DFT results

| Crystal | Space group | System | measured | Method | Remark | Result |
|---|---|---|---|---|---|---|
| AuCo₂Sn | P4/mmm, tetragonal | ε_biax = -1% in the (100) plane | - | GGA-PBEsol | - | c lattice constant 3.485 Å; calculated density 12.97 g/cm3; mean nearest-neighbour distance 2.635 Å; minimum distance from Au to its nearest neighbors 2.635 Å; maximum first-shell Au–neighbour separation r_max 2.822 Å; strain perpendicular to the (100) plane 0.916 % |
| CoLi₄N₂ | Immm, orthorhombic | - | - | r²SCAN | doubtful: two programs disagree under PBEsol | c lattice constant 9.973 Å; mean bond length between the Co site and its 2 nearest neighbours 1.770 Å |
| YVO4 | I41/amd | +2% biaxial strain in the (100) plane | unstrained YVO4 (I41/amd): a = 7.107, c = 6.303 Å (295 K, powder XRD), density 4.22 g/cm³ (298 K) | HSE | - | c lattice constant 6.395 Å; calculated density 4.137 g/cm3; mean nearest-neighbour distance 1.802 Å; minimum distance from V to its nearest neighbors 1.703 Å; maximum first-shell V–neighbour separation r_max 1.710 Å; strain perpendicular to the (100) plane -1.097 % |
| Ni2GeSi | P4/nmm | -1.5% biaxial strain in the (001) plane | - | GGA-PBEsol | - | c lattice constant 9.643 Å; calculated density 7.646 g/cm3; mean nearest-neighbour distance 2.340 Å; minimum distance from Ge to its nearest neighbors 2.404 Å; maximum first-shell Ge–neighbour separation r_max 2.765 Å; strain perpendicular to the (001) plane 1.125 % |
| Ag₂Cl₂I₂Mg | I4/mmm, tetragonal | at a pressure of 1.5 GPa | - | HSE | doubtful: two programs disagree under PBEsol | c lattice constant 17.70 Å |
| AgInPd₂Sc₄ | R-3m, rhombohedral | ε_biax = +0.5% in the (11-20) plane | - | r²SCAN | - | c lattice constant 23.68 Å; calculated density 6.507 g/cm3; mean nearest-neighbour distance 2.891 Å; minimum distance from Sc to its nearest neighbors 2.864 Å; maximum first-shell Sc–neighbour separation r_max 3.384 Å; strain perpendicular to the (11-20) plane -0.525 % |
| Sr4Zn | I4/mmm | -1.2% biaxial strain in the (100) plane | - | r²SCAN | - | c lattice constant 26.98 Å; calculated density 3.159 g/cm3; mean nearest-neighbour distance 3.629 Å; minimum distance from Zn to its nearest neighbors 3.384 Å; maximum first-shell Zn–neighbour separation r_max 3.384 Å; strain perpendicular to the (100) plane 0.293 % |
| CaCu5-type Co₅Y | - | ε_[11-20] = -2%, uniaxial | unstrained Co5Y (hexagonal, P6/mmm): density 7.59 g/cm³; unstrained Co5Y (CaCu5 type, P6/mmm): a = 4.935, c = 3.955 Å | GGA-PBEsol | - | c lattice constant 3.910 Å; calculated density 8.155 g/cm3; mean nearest-neighbour distance 2.448 Å; minimum distance from Co to its nearest neighbors 2.366 Å; maximum first-shell Co–neighbour separation r_max 2.426 Å; ⟨ε⊥⟩ 0.707 % |